[PBEsol] orthorhombic ordered CdS0.25Te0.75 (Pmm2), gallium incorporated on the cadmium sublattice (GaCd) (next to 4 Te), sublattice concentration 1/16: calculated widest gap near the Fermi level = 0.398 eV, calculated gap between filled and empty levels = 0.000 eV
[HSE06] zinc-blende ZnO, palladium incorporated on the zinc sublattice (PdZn), sublattice concentration 1/16 (remark: doubtful: the run may have ended in a false, metastable or unconverged electronic or spin state): calculated widest gap near the Fermi level = 0.993 eV [experimental value: undoped ZnO (zinc blende, F-43m): band gap = 3.27 eV]
[HSE06] In3GaAl2Sb6 (P2): calculated widest gap near the Fermi level = 0.893 eV, calculated gap between filled and empty levels = 0.893 eV
[M06-SX] rhombohedral Ba2BiTaO6, sodium incorporated on the barium sublattice (NaBa), sublattice concentration 1/6: calculated widest gap near the Fermi level = 3.015 eV, calculated gap between filled and empty levels = 0.934 eV, net spin moment of the cell = 1 μB, largest spin moment on one atom = 0.193 μB [experimental value: Ba2BiTaO6 (R-3): band gap = 3.2 eV (film, 40 nm, optical absorption)]
[HSE06+D3(BJ)] rhombohedral zinc telluride (R-3m), neutral tellurium vacancy defect (VTe), cell size N_atoms = 28: calculated widest gap near the Fermi level = 1.649 eV, calculated gap between filled and empty levels = 1.649 eV [experimental value: undoped ZnTe (F-43m): band gap = 2.2 eV (approximate)]
[HSE06] sigma-Ni2P2O7 (P21/c), neutral O vacancy (site 1 of 4), 44-atom cell (remark: not the ground state): calculated widest gap near the Fermi level = 4.716 eV, calculated gap between filled and empty levels = 4.716 eV, net spin moment of the cell = 16 μB, largest spin moment on one atom = 1.782 μB
[HSE06] orthorhombic CaCu2O4 (Pmna), sulfur incorporated on the oxygen sublattice (SO) (site 1 of 2), with 6.25% sulfur: calculated widest gap near the Fermi level = 2.370 eV, calculated gap between filled and empty levels = 2.370 eV
[HSE06] orthorhombic CrIn2SbO8 (Cmmm), fluorine incorporated on the oxygen sublattice (FO) (next to 1 Cr), sublattice concentration 1/16 (remark: doubtful): calculated widest gap near the Fermi level = 1.719 eV
[HISS] tetragonal Ba2CdH6 (I4/mmm): calculated widest gap near the Fermi level = 2.570 eV, calculated gap between filled and empty levels = 2.570 eV
[PBEsol] monoclinic ordered Hf0.25Zr0.5Ti0.25O2 (C2/m), fluorine incorporated on the oxygen sublattice (FO) (next to 1 Hf and 2 Zr), sublattice concentration 1/24 (remark: doubtful: the cell isn't fully relaxed): calculated widest gap near the Fermi level = 2.761 eV, calculated gap between filled and empty levels = 0.000 eV
[DD-RSH-CAM] monoclinic MgNiP2O7 (C2), arsenic incorporated on the oxygen sublattice (AsO) (site 1 of 4), sublattice concentration 1/21: calculated widest gap near the Fermi level = 3.689 eV, calculated gap between filled and empty levels = 3.689 eV, net spin moment of the cell = 7 μB, largest spin moment on one atom = 1.858 μB
[HSE06] orthorhombic RbKPtTe2 (Imm2), cesium incorporated on the rubidium sublattice (CsRb), sublattice concentration 1/8: calculated widest gap near the Fermi level = 1.609 eV, calculated gap between filled and empty levels = 1.609 eV